{"formula": "LiCu3", "sg": "Pm-3m", "xc": "HSE", "V/N [Å³/atom]": 12}
{"formula": "Sr2Hg2InGa5", "sg": "C2", "xc": "PET-OMat-S (machine-learned potential)", "V/N [Å³/atom]": 25}
{"formula": "Cu6InSn2", "sg": "C2/m", "xc": "GGA-PBEsol", "V/N [Å³/atom]": 16}
{"formula": "Cs2AgCuTe2", "sg": "P-6m2", "xc": "r²SCAN", "V/N [Å³/atom]": 36}
{"formula": "Y2Zn2Pb", "sg": "P4/mbm", "xc": "r²SCAN+rVV10", "V/N [Å³/atom]": 23}
{"formula": "matlockite-type BaFCl", "sg": "P4/nmm", "xc": "optB88-vdW", "V/N [Å³/atom]": 24, "experimental value": "volume = 23.56 Å³/atom (diffraction)"}
{"formula": "CuV3O8", "sg": "C2/m", "case": "-1% biaxial strain in the (010) plane", "xc": "r²SCAN", "V/N [Å³/atom]": 12}
{"formula": "Sc10Sb3P5Te2", "sg": "Amm2", "xc": "GGA-PBEsol", "V/N [Å³/atom]": 21}